Simulation summary

According to r2SCAN, PaOs3B (space group P63/mmc) has an average volume per atom of 14.9 Å³ per atom.

According to PBEsol+DMFT at 600 K, cubic cobalt rhodium oxide (space group Fd-3m, no. 227) (double counting: following, bands: pbesol, kelvin: 600) has a share of the density of states projected onto magnetic ions at the poorer edge of that gap of 11 %.

According to r2SCAN, triclinic barium strontium arsenide (BaSr5As3) (space group P-1, no. 2) has an average volume per atom of 36.0 Å³ per atom.

At the r2SCAN level, orthorhombic strontium scandium titanium sulfide (SrSc2TiS6) (space group Cmcm, no. 63) shows a density ρ of 2.86 g/cm^3, a decomposition energy (negative if stable) of 15 meV per atom and a cohesive energy (E_coh) of 5.28 eV/atom.

At the r²SCAN+DMFT at 600 K level, tetragonal chromium niobium oxide (CrNb2O3) (space group P4/mmm, no. 123) (double counting: following, bands: r2scan, kelvin: 600) shows a spectral weight on magnetic ions normalised to the total at the poorer edge of the DMFT energy gap, assigned 0 if there is no gap or a broad band sets it of 0.00 %.

At the r²SCAN+rVV10, by a search for non-collinear orders level, monoclinic chromium phosphorus tetrasulfide (space group C2/m, no. 12) shows a net magnetic moment (non-collinear calculation) of 0.00 μB per formula unit.

According to r2SCAN, monoclinic yttrium nickel hafnium nitride (YNiHfN3) (space group C2/m, no. 12) has an E_form of -1.36 eV/atom.

According to r2SCAN, cubic manganese hafnium sulfide (MnHf2S4) (space group Fd-3m, no. 227) has a density ρ of 6.23 g/cm^3, a decomposition energy (negative if stable) of 54 meV per atom, a cohesive energy (E_coh) of 5.49 eV/atom and a DOS at the Fermi level of 0.51 per eV per atom.

According to r2SCAN, orthorhombic lithium nitridoferrate(III) (space group Pmna, no. 53) has a calculated bandgap energy of 1.56 eV.

According to r2SCAN, orthorhombic niobium oxide (Nb4O5) (space group Cmmm, no. 65) has a density ρ of 6.76 g/cm^3, a decomposition energy (negative if stable) of 32 meV per atom, a cohesive energy (E_coh) of 6.83 eV/atom and a DOS at the Fermi level of 0.24 per eV per atom.

According to r²SCAN+U, monoclinic copper tungsten oxide (Cu3WO5) (space group Pc, no. 7) has a largest site-resolved magnetic moment of 0.59 μB, a μ_0M_s of 0.00 T and a magnetic energy difference ΔE = E_other − EFM (lowest-energy other order) of -45 meV per magnetic atom.

At the r2SCAN level, orthorhombic SrSc2SiO6 (space group Cmc2_1, no. 36) shows an E_form of -3.47 eV/atom.

According to r²SCAN+DMFT on the frontier bands at 600 K, paramagnetic, NdCrO3 (space group Pnma) (remark: 4f levels left out; 4f moments left out) has a calculated paramagnetic-state energy gap from dynamical mean-field theory applied to the frontier bands of 3.7 eV and a frontier-band DMFT long-time local moment of 3 μB. In experiments on it, the optical gap is 3.1 eV (at room temperature, from a Tauc plot of absorption, on a polycrystal).

At the r2SCAN level, the (110) facet of monoclinic neodymium zirconium vanadium oxide (Nd2ZrVO6) (space group P2_1/c, no. 14) shows a surface energy of 1.53 J m⁻².

According to r2SCAN, hexagonal zinc hafnium ruthenium oxide (ZnHfRuO6) (space group P6_322, no. 182) has an E_form of -1.87 eV/atom.

According to r2SCAN, tetragonal Ti7Mn8Sn5 intermetallic (space group I4/m, no. 87) has an E_form of -0.25 eV/atom.